DFT results

Ti2LaKO6 (C2/m)
functional: PBEsol+U
remark: doubtful
hole mass (harmonic mean over directions): 1.481 m_e

KrH2 (P42/mnm)
functional: rVV10
formation energy: 0.0 eV/atom

ScC3O6H3 (R3m)
functional: DFT-r2SCAN
mean electron effective mass: 1.23 m_e

ordered HfSe1.5S0.5 (P-3m1)
functional: PET-OMat-S+D3(BJ) (machine-learned potential)
formation energy: -1.4 eV/atom

Al3CuAgNiZr3 (P-6)
functional: PET-OMat-S (machine-learned potential)
bulk modulus: 116 GPa

Pt5Mo (P2/m)
functional: DFT-r2SCAN
volume: 15 Å³/atom

BaSrMg2 (P4/mmm)
functional: DFT-PBEsol
formation energy: -0.1 eV/atom

LiO (lithium peroxide) (P42/mnm), biaxial ε_∥ = -1%, (001) plane
functional: DFT-HSE06
volume: 10 Å³/atom
experiment: unstrained LiO (P63/mmc): volume = 8.37 Å³/atom (diffraction)